K$_{2}$AgVSe$_{4}$ (space group Fddd, No. 70) by r2SCAN+rVV10 → static dielectric constant 8.4
Al$_{3}$O$_{3}$N (space group R$\bar{3}$m, No. 166) by time-dependent r2SCAN → main peak of electron energy loss by TDDFT 25.2 eV
In$_{2}$TeBr (space group R$\bar{3}$m, No. 166) by r2SCAN+rVV10 → volume 31.6 Å³/atom
BaCa$_{2}$PN (space group Cc, No. 9) by r²SCAN → volume 24.5 Å³/atom
AcPtH$_{2}$ (space group P$\bar{6}$m2, No. 187) by r²SCAN → net magnetic moment 0.00 μB/atom
SbCl$_{2}$F (space group P$\bar{1}$, No. 2) by HSE06 → calculated least direct gap 5.05 eV
HfTiInN (space group P-3m1) by GGA-PBEsol → ratio of the highest to the lowest resistivity by direction 2.37, phonon-limited resistivity at 300 K along the best direction 24.98 μΩ cm, resistivity at 300 K of a square wire 8 nm wide 44.6 μΩ cm
kesterite Ag2ZnGeS4 (space group No. 82) by r²SCAN → formation energy -0.49 eV/atom; vs measured: Ag2ZnGeS4 (phase not stated): formation enthalpy -449.2 kJ/mol (298 K)
BaGaGeH (space group P3m1) by DD-r2SCANH with spin-orbit coupling → calculated band gap 0.81 eV
Ba$_{2}$HfPoO$_{6}$ (space group R$\bar{3}$, No. 148) by HSE06 → net magnetic moment 0.00 μB/atom
Cu2S (space group Cmcm) by HSE06 → volume 17.2 Å³/atom; vs measured: Cu2S (P43212): volume 15.02 Å³/atom (diffraction)
RbCd$_{4}$As$_{3}$ (space group P4/mmm, No. 123) by r²SCAN → volume 27.2 Å³/atom; vs measured: RbCd4As3 (R-3m): volume 26.70 Å³/atom (200 K, diffraction)